First-principles data

## Hg-1223 (HgBa2Ca2Cu3O8), ε_biax = +1.5% in the (100) plane
CHGNet 0.3.0 (machine-learned potential) results
cell volume per atom: 15.5 Å^3/atom

## PdCd3 [Pm-3m], uniaxial strain ∥ [001]: -1.5%
DFT-PBEsol results
cell volume per atom: 18.0 Å^3/atom

## cubic CaMnO3
DFT-PBEsol results
cell volume per atom: 10.2 Å^3/atom

## Fe4RhCo3 [P4/mmm]
MACE-MPA-0 (machine-learned potential) results
cell volume per atom: 12.2 Å^3/atom

## HgGa5 [P-6m2]
DFT-r2SCAN results
cell volume per atom: 19.6 Å^3/atom

## AlSb [F-43m]
MACE-MPA-0+D3(BJ) (machine-learned potential) results
cell volume per atom: 28.9 Å^3/atom
lab value: volume = 28.86 Å³/atom (diffraction)

## Ta4NbC5 [R-3m], uniaxial strain ∥ [0001]: -1%
SevenNet-0 (machine-learned potential) results
cell volume per atom: 11.3 Å^3/atom

## Hf3Zr2TiN6 [C2/m], uniaxial strain ∥ [001]: +1.2%
PET-OMAD-S (machine-learned potential) results
cell volume per atom: 11.3 Å^3/atom

## Ga4PAs3 [I-42m], ε_biax = -1.5% in the (001) plane
DFT-PBE results
cell volume per atom: 22.6 Å^3/atom

## Li4Cl3Br [R-3m]
PET-OMat-S (machine-learned potential) results
cell volume per atom: 18.0 Å^3/atom

## In2Ga3As5 [R3m]
DFT-PBE results
cell volume per atom: 26.1 Å^3/atom

## In2Hf2O7 [C2/m], under 5 GPa pressure
PET-MAD-S 1.6 (machine-learned potential) results
cell volume per atom: 14.0 Å^3/atom

## KSrCoO3 [Cmce]
PBE+U results
cell volume per atom: 16.3 Å^3/atom

## ScBN2 [Cm], ε_biax = +1.6% in the (100) plane
DFT-PBEsol results
cell volume per atom: 9.7 Å^3/atom

## Li2Ga [Cmcm]
PET-OMat-S (machine-learned potential) results
cell volume per atom: 15.5 Å^3/atom
lab value: volume = 15.83 Å³/atom (diffraction)

## β′-AgMg
MACE-MPA-0 (machine-learned potential) results
cell volume per atom: 18.5 Å^3/atom
lab value: volume = 18.16 Å³/atom (diffraction)

## HfTiNbN3 [I4mm], -0.5% uniaxial strain along [110]
DFT-PBEsol results
cell volume per atom: 10.5 Å^3/atom

## FeTeO3F [P21/c]
PBE+U results
cell volume per atom: 13.9 Å^3/atom
lab value: volume = 13.11 Å³/atom (293 K, diffraction)

## Na4SSe [P4/mmm], ε_biax = +2% in the (001) plane
PET-MAD-S 1.6 (machine-learned potential) results
cell volume per atom: 25.1 Å^3/atom

## CdHgZnS3 [Imm2]
PET-MAD-S 1.6 (machine-learned potential) results
cell volume per atom: 23.5 Å^3/atom

## Mo4S5Se3 [P3m1], ε_biax = +2% in the (0001) plane
PBE+D3(BJ) results
cell volume per atom: 18.8 Å^3/atom

## Mg2LaTaO6 [R-3]
DFT-PBE results
cell volume per atom: 13.1 Å^3/atom

## Ta2O5 [C2/m], ε_biax = +2% in the (100) plane
DFT-PBE results
cell volume per atom: 19.1 Å^3/atom
lab value: unstrained Ta2O5 (Pmmm): volume = 12.73 Å³/atom (diffraction)

## HfTiW2Mo2 [Imm2]
WC results
cell volume per atom: 17.4 Å^3/atom